Simulation summary

BLYP gives tetragonal BaCuO₂ in P4/mmm, no. 123 an atomic volume of 16.4 A^3/atom.
SevenNet-0 (machine-learned potential) gives monoclinic Au₂AsPO₈ in C2, no. 5 an atomic volume of 15.8 A^3/atom.
r2SCAN meta-GGA gives hexagonal La₂O₃ in P3̄m1, no. 164 an atomic volume of 16.4 A^3/atom. Experimentally, La2O3 (Ia-3) has a volume of 18.62 Å³/atom (diffraction).
r2SCAN meta-GGA gives orthorhombic ZrTaAl in Imma, no. 74 an atomic volume of 19.2 A^3/atom.
r2SCAN+rVV10 predicts that Mn5Al2 in C2/m (at 6 GPa) has an atomic volume of 10.8 A^3/atom.
DFT (PBEsol) gives orthorhombic Ti₂AlSiGe in Imm2, no. 44 an atomic volume of 15.2 A^3/atom.
HISS predicts that tetragonal La₂IrCuC in P4/mmm, no. 123 has an atomic volume of 21.8 A^3/atom.
vdW-DF2 gives trigonal Hf₃TiC₂Ge₂ in P3m1, no. 156 an atomic volume of 16.4 A^3/atom.
r2SCAN meta-GGA gives ScCu5 in F-43m an atomic volume of 13.2 A^3/atom.
r2SCAN meta-GGA predicts that Ga3NP2 in I-4m2 (-2% uniaxial strain along [001]) has an atomic volume of 16.8 A^3/atom.
DFT (PBEsol) gives monoclinic Ba₄PN in P2/m, no. 10 an atomic volume of 40.2 A^3/atom.
rev-vdW-DF2 predicts that cubic MoSi in P2₁3, no. 198 has an atomic volume of 14.5 A^3/atom.